Calculated properties

Q: What does r2SCAN, of the electrons alone, at long wavelengths give for NaGaS2 (space group I-42d)?
A: The refractive index is 2.068 and the birefringence is 0.001.

Q: What does r2SCAN, of the electrons alone, at long wavelengths give for α-ZnP2O6?
A: The refractive index is 1.663 and the birefringence is 0.018.
As measured, ZnP2O6 (amorphous) has a refractive index of 1.526 (at 546.06 nm, melt-quenched glass).

Task: estimate the r2SCAN, of the electrons alone, at long wavelengths result for GaInSe3 (space group Cc).
Answer: refractive index 2.603 and birefringence 0.110

Task: estimate the r2SCAN, of the electrons alone, at long wavelengths result for SnF2 (space group Fdd2).
Answer: refractive index 1.754 and birefringence 0.181

Q: What does r2SCAN, of the electrons alone, at long wavelengths give for NaRaCoH6 (space group F-43m)?
A: The refractive index is 1.859 and the birefringence is 0.000.

Task: estimate the r2SCAN, of the electrons alone, at long wavelengths result for KH2F3 (space group Immm).
Answer: refractive index 1.286 and birefringence 0.080
Experimentally, KH2F3 (phase not stated) has a refractive index of 1.311 (at 589 nm, middle principal value).

Q: What does HSE06, of the electrons alone, at long wavelengths give for TiNa2O3 (space group P-1)?
A: The refractive index is 1.902 and the birefringence is 0.269.

Task: estimate the r2SCAN, of the electrons alone, at long wavelengths result for InSbSe2 (space group R3m).
Answer: refractive index 4.434 and birefringence 0.263

Q: What does r2SCAN, of the electrons alone, at long wavelengths give for 2H-CdI2?
A: The refractive index is 2.120 and the birefringence is 0.254.
When CdI2 (phase not stated) is measured, the refractive index is 2.7 (at 600 nm) and the size of the birefringence is 0.2 (single crystal, at 650 nm, approximate, uniaxial negative).

Q: What does r2SCAN, of the electrons alone, at long wavelengths give for LiIr(SO4)2 (space group C2/m)?
A: The refractive index is 1.817 and the birefringence is 0.177.

Task: estimate the r2SCAN, of the electrons alone, at long wavelengths result for LiV2ReO9 (space group P3m1).
Answer: refractive index 1.702 and birefringence 0.243

Q: What does r2SCAN, of the electrons alone, at long wavelengths give for SnZnS2 (space group Pnma)?
A: The refractive index is 2.782 and the birefringence is 0.074.

Task: estimate the r2SCAN, of the electrons alone result for 2H-WSeS.
Answer: refractive index 3.258 and birefringence 1.431

Task: estimate the r2SCAN, of the electrons alone, at long wavelengths result for Zn2SeO3Cl2 (space group Pccn).
Answer: refractive index 1.769 and birefringence 0.028
In the lab, it shows a refractive index of 1.726 (sophiite, at 589 nm, middle principal value).

Q: What does r2SCAN, of the electrons alone, at long wavelengths give for Sc2KCsO4 (space group Pm)?
A: The refractive index is 1.975 and the birefringence is 0.095.

Task: estimate the r2SCAN, of the electrons alone, at long wavelengths result for BeB2C2 (space group Pmc2_1).
Answer: refractive index 2.750 and birefringence 0.688

Task: estimate the r2SCAN, of the electrons alone, at long wavelengths result for Si4O13P2 (space group P-1).
Answer: refractive index 1.502 and birefringence 0.036

Q: What does r2SCAN, of the electrons alone, at long wavelengths give for beta-TeO3?
A: The refractive index is 2.130 and the birefringence is 0.112.

Q: What does r2SCAN, of the electrons alone, at long wavelengths give for BaGe2As2 (space group P4_2mc)?
A: The refractive index is 3.518 and the birefringence is 0.231.

Q: What does r2SCAN, of the electrons alone, at long wavelengths give for Th2Si(P2O7)3 (space group P63/m)?
A: The refractive index is 1.587 and the birefringence is 0.032.

Q: What does r2SCAN, of the electrons alone, at long wavelengths give for AlAgGeSe4 (space group I-4)?
A: The refractive index is 2.540 and the birefringence is 0.034.

Q: What does r2SCAN, of the electrons alone, at long wavelengths give for NiRb2F6 (space group Fm-3m)?
A: The refractive index is 1.498 and the birefringence is 0.000.

Task: estimate the r2SCAN, of the electrons alone, at long wavelengths result for Na3SeF (space group Pm-3m).
Answer: refractive index 1.825 and birefringence 0.000

Q: What does r2SCAN, of the electrons alone, at long wavelengths give for GaBr2O4(ClO2) (space group P21)?
A: The refractive index is 1.772 and the birefringence is 0.139.

Task: estimate the r2SCAN, of the electrons alone, at long wavelengths result for PbLi2SiO4 (space group I-42m).
Answer: refractive index 2.013 and birefringence 0.021

Task: estimate the r2SCAN, of the electrons alone, at long wavelengths result for double perovskite NbLuBa2O6.
Answer: refractive index 2.130 and birefringence 0.000

Q: What does r2SCAN, of the electrons alone, at long wavelengths give for orthorhombic perovskite ScTbO3?
A: The refractive index is 2.096 and the birefringence is 0.058.
As measured, ScTbO3 (Pnma) has a refractive index of 2.11 (film, ellipsometry at 400 nm).

Q: What does r2SCAN, of the electrons alone, at long wavelengths give for Na2SbAsF12 (space group P312)?
A: The refractive index is 1.371 and the birefringence is 0.002.

Task: estimate the r2SCAN, of the electrons alone result for HfLuLiTe4 (space group P2/m).
Answer: refractive index 3.258 and birefringence 0.952

Task: estimate the r2SCAN, of the electrons alone, at long wavelengths result for V2LuK3O8 (space group P-3m1).
Answer: refractive index 1.796 and birefringence 0.016

Task: estimate the r2SCAN, of the electrons alone, at long wavelengths result for WNd2O6 (space group P2_12_12_1).
Answer: refractive index 2.088 and birefringence 0.034

Q: What does r2SCAN, of the electrons alone, at long wavelengths give for β-TaBiO4?
A: The refractive index is 2.361 and the birefringence is 0.108.